Simulation summary

RuH3 in No. 221 | rSCAN | density of states within about 0.2 eV of the Fermi energy: 0.340 states/eV per atom | avg. Fermi velocity vF: 5.897 10⁵ m/s
Nb2Rh2GaBi in No. 122 | DFT (PBEsol) | volume per atom: 18.8 Å^3/atom
Ge6Si5C3 in No. 8, [001] axis strained uniaxially by +1% | DFT (r2SCAN) | a: 25.64 Å | lattice constant b: 3.577 Å | lattice parameter c: 5.206 Å | D_calc: 4.343 g/cm^3 | average distance from each atom to its closest neighbor: 2.072 Å | minimum distance from Si to its nearest neighbors: 1.914 Å
TaGeW2Si2 in No. 38, with the lattice vectors of HfGeW2Si2 | r2SCAN+SOC | density of states within about 0.2 eV of the Fermi energy: 0.522 states/eV per atom
Nb4W2CoNi in No. 166 | DFT (r2SCAN) | computed E_gap: 0.00 eV
C4Cl3CoO4Ge in No. 146 | rev-vdW-DF2 | electron effective mass: 2.61 mₑ
Ca2AuO2Cl in No. 166, (0001) plane strained biaxially by +1% | hybrid DFT (HSE06) | a: 3.801 Å | lattice parameter c: 27.79 Å | D_calc: 4.937 g/cm^3 | average distance from each atom to its closest neighbor: 2.261 Å | minimum distance from Ca to its nearest neighbors: 2.265 Å | d_max from Ca to its first coordination shell: 2.265 Å
ZnS in P63mc, at 5 GPa | DFT (r2SCAN) | computed minimum direct band gap: 2.993 eV; vs observed: ZnS (zinc-blende, F-43m) at ambient pressure: band gap = 3.67 eV (298 K, direct, optical absorption)
D0a NbNi3 | DFT (PBEsol) | density of states within about 0.2 eV of the Fermi energy: 0.649 states/eV per atom | VRH shear modulus G: 87.63 GPa | aggregate Young's modulus Y (VRH): 233.9 GPa | isotropic Poisson ratio (VRH): 0.334 | longitudinal sound speed in the polycrystalline material: 6.126 km/s | S-wave velocity of the polycrystalline material: 3.056 km/s
YAsTe in No. 62, applied [001]–[100] shear of +3% | DFT (PBEsol) | computed E_gap: 0.00 eV
NiMo8 in No. 139 | DFT (PBEsol) | lowest q = 0 optical phonon frequency ν_opt (minus sign if imaginary): 76.12 cm^-1
C18H10F2N2S4 in No. 2 | rVV10 | formation energy from the elements: -0.13 eV per atom
CaLa2Zn6 in P6/mmm, +1.5% uniaxial strain along [0001] | DFT (PBEsol) | volume per atom: 21.6 Å^3/atom
HfCrN in No. 129 | DFT (r2SCAN) | density of states within about 0.2 eV of the Fermi energy: 0.491 states/eV per atom | single-crystal elastic constant C11: 520.7 GPa | single-crystal elastic constant C12: 183.6 GPa | single-crystal elastic constant C13: 140.3 GPa | single-crystal elastic constant C33: 434.4 GPa
W in Pm-3n, +1% uniaxial strain along [111] | DFT (r2SCAN) | computed E_gap: 0.00 eV; vs observed: unstrained W (β, Pm-3n): band gap = 0 eV (a metal, no gap)
MgTiO3 in No. 63 | DFT (r2SCAN) | electron effective mass: 1.21 mₑ
Pt3Pb3STe5 in No. 8 | PET-OMat-S (machine-learned potential) | volume per atom: 30.1 Å^3/atom
PbZn2O3 in No. 71 | DFT (LDA) | S-wave velocity of the polycrystalline material: 2.612 km/s | ΘD (elastic): 380.2 K
vacancy-ordered double perovskite Rb2PtCl6, (001) plane strained biaxially by +1% | DFT (PBEsol) | volume per atom: 27.2 Å^3/atom; vs observed: unstrained Rb2PtCl6 (Fm-3m): volume = 26.81 Å³/atom (diffraction)
SrCu2O3 in No. 59, 20 GPa | DFT (PBEsol) | volume per atom: 11.1 Å^3/atom
AlH3 in No. 167, 20 GPa | DFT (PBEsol) | electron effective mass: 0.33 mₑ
RuCoCuAl in No. 99, applied [001]–[110] shear of +1.5% | DFT (LDA) | density of states within about 0.2 eV of the Fermi energy: 1.241 states/eV per atom | avg. Fermi velocity vF: 2.504 10⁵ m/s | spin polarization ratio near the Fermi energy: -35.55 % | largest atomic spin magnetic moment: 1.008 Bohr magnetons
WCo4Rh4 in No. 8, (100) plane strained biaxially by +2%, remaining dimensions unchanged | DFT (PBEsol) | magnetic moment per atom: 0.69 μ_B/atom
Mg3TeSe2 in No. 71, (010) plane strained biaxially by +2% | DFT (PBEsol) | hole effective mass (harmonic mean over directions): 0.505 mₑ | ΔE vs. the undeformed cell: 6.506 meV atom⁻¹ | mean biaxial stress (tension positive): 2.283 GPa
SrPdIn3Ga in No. 8, [010] axis strained uniaxially by -1.5% | DFT (PBEsol) | density of states within about 0.4 eV of the Fermi energy: 0.384 states/eV per atom | ΔE vs. the undeformed cell: 1.400 meV atom⁻¹ | uniaxial stress σ (positive in tension): -1.152 GPa
Mg2Cd2ZnSe5 in No. 44, with the lattice vectors of Mg2Cd2ZnS5 | DFT (PBEsol) | absorption edge at α = 10 μm⁻¹: 3.196 eV | reflectivity at 589 nm: 23.33 % | refractive index at a wavelength of 589 nm: 2.865 | extinction coefficient κ (λ = 589 nm): 0.096 | refractive index at a wavelength of 193 nm: 2.193 | extinction coefficient κ (λ = 193 nm): 1.993
Pb4Sn4SeTe7 in No. 160 | MACE-MPA-0 (machine-learned potential) | volume per atom: 33.4 Å^3/atom
Nb5Se4 in No. 87, (110) plane strained biaxially by +3%, remaining dimensions unchanged | DFT (r2SCAN) | computed E_gap: 0.00 eV; vs observed: unstrained Nb5Se4 (I4/m): band gap = 0 eV (a metal, no gap)
C5H5FIN in P21/m | DFT (LDA) (remark: doubtful: it includes the strain energy of another functional's geometry) | formation energy from the elements: -0.31 eV per atom
TaMn4Mo5 in No. 123 | DFT (r2SCAN) (remark: doubtful) | S-wave velocity of the polycrystalline material: 2.228 km/s | ΘD (elastic): 304.3 K
SrSbO3 in No. 12, with the lattice vectors of SrBiO3 | revM06 | computed E_gap: 3.61 eV
SiGe5N8 in Pm, +1.8% shear strain between [001] and [010] | GW (G0W0@r2SCAN) | computed E_gap: 4.63 eV